Simulation summary

CsBiSSe (R3m) / TASK / electron band mass 0.28 m₀
Nb2MoGa2(101) slab (P4/mbm), 6.2 Å slab / GGA-PBEsol / surface energy γ 2.45 J m-2
2H-BaNiO3 (P6_3/mmc) / HSE06 / calculated widest band gap in the vicinity of the Fermi level 3.169 eV / calculated gap between the highest occupied and lowest unoccupied levels 3.169 eV
alpha-rhombohedral B, substitutional S (7-fold site), x_S = 8.33% / WC / net magnetic moment of the simulation cell (spin only) 0.962 μB / maximum local spin moment 0.313 μB
SiC2N4 (Pn-3m), Ni at the C position, 1-in-16 replacement / LDA (remark: doubtful: it includes the strain energy of another functional's geometry) / ΔE_sub 4.44 eV
MgHfZn2(110) slab (Fm-3m), 9.1 Å slab / SOGGA (remark: doubtful) / average DOS within approximately ±0.2 eV of the Fermi level 0.618 states/eV per atom
MgY2Se3 (I4/mmm) / PET-OMat-S (machine-learned potential) / polycrystalline shear modulus in the Voigt-Reuss-Hill approximation 39.45 GPa / VRH-averaged elastic modulus E 99.20 GPa / elastic modulus C11 120.8 GPa / elastic modulus C12 67.63 GPa / elastic modulus C13 27.11 GPa / elastic modulus C33 130.7 GPa
Y2BiCu3O6 (C2/m) / GGA-PBEsol / electron band mass 2.01 m₀
hexagonal ZrPt3, Hf at the Zr position (site 2 of 2), 1-in-8 replacement / WC / average DOS within approximately ±0.4 eV of the Fermi level 0.207 states/eV per atom
IrRhZn4Si2 (P-6m2) / PBEsol+DMFT / maximum long-time d-shell magnetic moment in the paramagnetic phase 0.027 μB / maximum instantaneous local moment of a d shell 1.065 μB / m*/m_band 1.012
L12 Pt3In (Pm-3m), (311) surface, 7.2 Å film / SG4 (remark: doubtful: it includes the strain energy of another functional's geometry) / surface energy γ 1.97 J m-2
Ta2VO6 (P42/mnm), Cl substituting for O (site 2 of 2), 1 in 24 / GGA-PBEsol (remark: not the ground state) / net magnetic moment of the simulation cell (spin only) 11 μB / maximum local spin moment 1.965 μB
Mg2PdSn2(001) slab (I4_1/amd), 9.8 Å slab / r²SCAN+rVV10 / work function 4.05 eV
Ba3MnSb2O9 (P-3m1), Bi substituting for Sb, 1 in 4 / SCAN+rVV10 / average DOS within approximately ±0.4 eV of the Fermi level 0.064 states/eV per atom / electron spin polarization in an energy window around E_F 78.07 % / net magnetic moment of the simulation cell (spin only) 7.929 μB / maximum local spin moment 4.350 μB
Y4Rh3Bi8 (P-4m2), neutral Y-on-Rh antisite (site 2 of 3), 30-atom supercell, elemental reference states / r²SCAN+SOC (remark: doubtful: it includes the strain energy of another functional's geometry) / defect formation enthalpy ΔH_f 0.53 eV
Y2ZrAs3 (I4/mmm) / r²SCAN+D3(BJ) (remark: doubtful: it includes the strain energy of another functional's geometry) / E_form -1.66 eV/atom
MgZn5S5Te (P3m1), neutral Zn-on-Mg antisite, 48-atom supercell, elemental reference states / HSE06 / defect formation enthalpy ΔH_f 1.14 eV
Ta2Ni3Ge (P6_3/mmc) / r²SCAN / lattice parameter a 4.853 Å / cell length c 7.718 Å / calculated density 12.88 g/cm^3 / nearest-neighbor distance averaged over all atoms 2.497 Å / shortest interatomic contact 2.360 Å
NpFe2Ge2(100) slab (I4/mmm), 4.0 Å slab / GGA-PBEsol (remark: doubtful) / nearest-neighbor distance averaged over all atoms 2.154 Å / separation of the film's two opposite outermost atomic planes 3.237 Å / shortest interatomic contact 2.035 Å
NaLuPo2(11-20) slab (R-3m), 6.6 Å slab / r²SCAN / surface energy γ 0.60 J m-2
CrWCN (P3m1), P substituting for N, 1 in 9 / GGA-PBEsol / average DOS within approximately ±0.4 eV of the Fermi level 0.492 states/eV per atom
Rb2BaCd2Se4 (C2/m) / HSE06 / E_form -1.29 eV/atom
ScHf2Cu9 (C2/m) / GGA-PBEsol / average DOS within approximately ±0.4 eV of the Fermi level 0.803 states/eV per atom
VNi5 (Cmmm), neutral V vacancy, 36-atom cell, Ni-rich / MACE-MPA-0 (machine-learned potential) / defect formation enthalpy ΔH_f 1.65 eV
Pt2SnSb3 (Pm), neutral vacant Sb site (site 3 of 3), 24-atom host supercell / GGA-PBEsol / average DOS within approximately ±0.4 eV of the Fermi level 0.401 states/eV per atom
ordered RhAl2.25In0.75 (P1) / PET-OMat-S (machine-learned potential) / aggregate shear-wave velocity V_S 2.424 km/s / Debye temperature from elastic constants 313.5 K
chalcopyrite ZnSiAs2 / B3PW91 / calculated widest band gap in the vicinity of the Fermi level 2.213 eV / calculated gap between the highest occupied and lowest unoccupied levels 2.213 eV; vs experimental value: band gap 1.7 eV (chalcopyrite, 300 K, direct)
Co3Si2 (P-3m1) / HSE06 / average DOS within approximately ±0.4 eV of the Fermi level 0.230 states/eV per atom
LaIrRhAs2 (P4/nmm), (100) surface, 8.6 Å film / r²SCAN / surface energy γ 1.04 J m-2
Al3PAs2 (C2), neutral vacant Al site (site 3 of 3), 48-atom supercell, elemental reference states / LDA (remark: doubtful: it includes the strain energy of another functional's geometry) / defect formation enthalpy ΔH_f 4.64 eV
MgB7 (C2/m), Sb substituting for Mg (12-fold site), 1 in 8 / r²SCAN (remark: doubtful) / calculated widest band gap in the vicinity of the Fermi level 0.595 eV; vs experimental value: undoped MgB7 (Imma): band gap 1.9 eV (single crystal, UV-vis spectroscopy)
BaTiNiAs2 (I-4m2), (100) surface, 12.0 Å film / vdW-DF-cx / maximum local spin moment 0.927 μB